Calculated properties

Q: What does r2SCAN give for RhCo (P-3m1, trigonal)?
A: The density of states within about 0.2 eV of the Fermi level is 1.135 states/eV per atom, the mean Fermi velocity is 3.323 10⁵ m/s, the spin polarisation near the Fermi level is -20.90 % and the largest spin moment on one atom is 2.014 μB.

Task: estimate the AM05 result for VLuF$_{6}$ (Fm-3m, cubic).
Answer: spin polarisation near the Fermi level 100 % and largest spin moment on one atom 1.856 μB

Q: What does AM05 give for ZrCaN$_{2}$ (P4/nmm, tetragonal) (remark: doubtful: it includes the strain energy of another functional's geometry)?
A: The energy of formation is -1.57 eV per atom.

Q: What does PBEsol give for FeRhNi4 (Amm2) (+1% biaxial strain in the (001) plane)?
A: The net moment is 1.04 μB per atom.

Task: estimate the GFN1-xTB (tight binding) result for HgPb$_{3}$Te$_{4}$ (C2/c, monoclinic) (P1 chemical order, 42% hetero-pairs).
Answer: shear modulus (Hill average) 40.88 GPa, Young's modulus (Hill average) 105.8 GPa, highest zone-centre vibration of the computed cell 156.3 cm⁻¹, energy relative to the C2/m order -1.227 meV/atom, Poisson's ratio (Hill average) 0.294 and longitudinal speed of sound in a polycrystal 3.865 km/s

In experiments on Na2O (Fm-3m), the volume is 14.25 Å³/atom (diffraction).
Task: estimate the r2SCAN+D3(BJ)-ATM result for Na$_{2}$O (Fd-3m, cubic).
Answer: volume 40.5 Å³ per atom

Q: What does sX-LDA give for Li2BeSiTe4 (P1)?
A: The theoretical band gap is 0.80 eV.

Q: What does PET-OMat-S (machine-learned potential) give for PtCu$_{2}$Ti (P4/mmm, tetragonal)?
A: The volume is 14.0 Å³ per atom.

Measurements on unstrained CdCu2GeS4 (orthorhombic, Pmn21) find a band gap of 2.05 eV.
Task: estimate the CAM-B3LYP result for wurtzstannite CdCu$_{2}$GeS$_{4}$ ((010) in-plane biaxial strain of -1%).
Answer: theoretical smallest direct gap 4.629 eV

Task: estimate the r2SCAN result for CoPd7B4 (Amm2) (remark: doubtful: it includes the strain energy of another functional's geometry).
Answer: energy of formation -0.06 eV per atom

Task: estimate the HSE06 result for CdK$_{2}$ (P6/mmm, hexagonal) (lattice parameters set to K$_{2}$Ag values) (remark: doubtful).
Answer: density of states within about 0.2 eV of the Fermi level 0.573 states/eV per atom and mean Fermi velocity 6.240 10⁵ m/s

In the lab, C16H6Cl2N4 (P21/c) at ambient pressure shows a volume of 11.69 Å³/atom (296 K, diffraction).
Task: estimate the PET-OMAD-S+D3(BJ) (machine-learned potential) result for C$_{16}$H$_{6}$Cl$_{2}$N$_{4}$ (P2$_{1}$/c, monoclinic) (at 1 GPa).
Answer: volume 10.1 Å³ per atom

Q: What does DD-PBE0 give for NaHSe (P2$_{1}$/m, monoclinic)?
A: The theoretical band gap is 4.36 eV.

Task: estimate the SCAN result for GaInAsSb (P4/mmm, tetragonal).
Answer: theoretical band gap 0.00 eV

Task: estimate the MACE-MPA-0 (machine-learned potential) result for CoNi$_{3}$Nb$_{2}$ (R-3m, rhombohedral).
Answer: energy of formation -0.18 eV per atom

In the lab, InSb (F-43m) at ambient pressure shows a volume of 33.98 Å³/atom (diffraction).
Q: What does PET-OMAD-S (machine-learned potential) give for InSb (Cmcm) (at 1 GPa)?
A: The volume is 26.5 Å³ per atom.